Relaxed structures from a DFT study of ZnO (P63mc) with P on 6.25% of the Zn sites (2.6×10²¹ cm⁻³); periodic array of neutral dopants, at the undoped r2SCAN lattice

They can include metastable forms, forms that only their symmetry keeps from distorting, and reference structures, such as a clean host or a free molecule. Many lattices were held, and may come from another functional.

A doped cell (Zn15PO16), relaxed in r2SCAN on the undoped crystal's lattice:
{"group": "P3m1", "cell": {"a": 6.471, "c": 10.423}, "sites": [["O", "1b", "1/3", "2/3", 0.4503], ["O", "1b", "1/3", "2/3", 0.9403], ["O", "1c", "2/3", "1/3", 0.1253], ["O", "1c", "2/3", "1/3", 0.6818], ["O", "3d", 0.1651, 0.3301, 0.6956], ["O", "3d", 0.1687, 0.3374, 0.1945], ["O", "3d", 0.3293, 0.1646, 0.9512], ["O", "3d", 0.3322, 0.1661, 0.4364], ["P", "1c", "2/3", "1/3", 0.9691], ["Zn", "1b", "1/3", "2/3", 0.2629], ["Zn", "1b", "1/3", "2/3", 0.748], ["Zn", "1c", "2/3", "1/3", 0.494], ["Zn", "3d", 0.1647, 0.3295, 0.5034], ["Zn", "3d", 0.171, 0.342, 0.0078], ["Zn", "3d", 0.333, 0.1665, 0.2487], ["Zn", "3d", 0.3389, 0.1695, 0.7509]]}

A doped cell (Zn15PO16), relaxed in r2SCAN on the undoped crystal's lattice:
{"group": "P3m1", "cell": {"a": 6.471, "c": 10.423}, "sites": [["O", "1b", "1/3", "2/3", 0.4347], ["O", "1b", "1/3", "2/3", 0.9442], ["O", "1c", "2/3", "1/3", 0.2672], ["O", "1c", "2/3", "1/3", 0.6668], ["O", "3d", 0.1649, 0.3298, 0.1831], ["O", "3d", 0.1687, 0.3374, 0.6944], ["O", "3d", 0.3153, 0.1576, 0.4473], ["O", "3d", 0.3989, 0.1995, 0.9237], ["P", "1c", "2/3", "1/3", 0.9914], ["Zn", "1b", "1/3", "2/3", 0.2443], ["Zn", "1b", "1/3", "2/3", 0.7543], ["Zn", "1c", "2/3", "1/3", 0.4705], ["Zn", "3d", 0.1629, 0.3259, 0.9963], ["Zn", "3d", 0.1697, 0.3393, 0.501], ["Zn", "3d", 0.3265, 0.1633, 0.2549], ["Zn", "3d", 0.3422, 0.1711, 0.727]]}

A doped cell (16 O, 1 P and 15 Zn atoms), relaxed in r2SCAN on the undoped crystal's lattice:
32
Lattice="6.471 0 0 3.2355 5.604 0 0 0 10.4233" pbc="T T T"
P 7.969 4.601 0.09
O 8.197 4.733 1.727
O 3.354 1.936 1.886
O 6.572 1.916 1.932
O 4.946 4.734 1.932
Zn 1.741 1.005 2.587
Zn 4.944 1.041 2.617
Zn 3.374 3.761 2.617
Zn 6.502 3.754 2.62
O 4.863 0.904 4.559
O 1.665 0.961 4.556
O 6.469 3.735 4.562
O 3.214 3.76 4.559
Zn 3.271 1.888 5.238
Zn 6.495 1.85 5.198
Zn 4.85 4.699 5.198
Zn 8.062 4.655 5.279
O 6.433 1.771 7.178
O 4.75 4.686 7.178
O 3.255 1.879 7.255
O 7.922 4.574 7.291
Zn 1.621 0.936 7.795
Zn 4.831 0.863 7.817
Zn 3.163 3.753 7.817
Zn 6.266 3.617 7.854
O 5.253 3.033 9.535
O 1.734 1.001 9.802
O 4.884 0.505 9.987
O 2.88 3.977 9.987
Zn 3.439 1.986 10.329
Zn 6.555 1.894 10.393
Zn 4.918 4.73 10.393

A doped cell (Zn15PO16), relaxed in r2SCAN on the undoped crystal's lattice:
{"group": "P3m1", "cell": {"a": 6.471, "c": 10.423}, "sites": [["O", "1b", "1/3", "2/3", 0.4368], ["O", "1b", "1/3", "2/3", 0.9484], ["O", "1c", "2/3", "1/3", 0.154], ["O", "1c", "2/3", "1/3", 0.6927], ["O", "3d", 0.1669, 0.3339, 0.1861], ["O", "3d", 0.1688, 0.3376, 0.6916], ["O", "3d", 0.3347, 0.1674, 0.4388], ["O", "3d", 0.4099, 0.205, 0.951], ["P", "1c", "2/3", "1/3", 0.0037], ["Zn", "1b", "1/3", "2/3", 0.2474], ["Zn", "1b", "1/3", "2/3", 0.7584], ["Zn", "1c", "2/3", "1/3", 0.502], ["Zn", "3d", 0.1553, 0.3105, 0.9962], ["Zn", "3d", 0.1687, 0.3373, 0.5003], ["Zn", "3d", 0.3164, 0.1582, 0.2533], ["Zn", "3d", 0.3285, 0.1642, 0.7448]]}
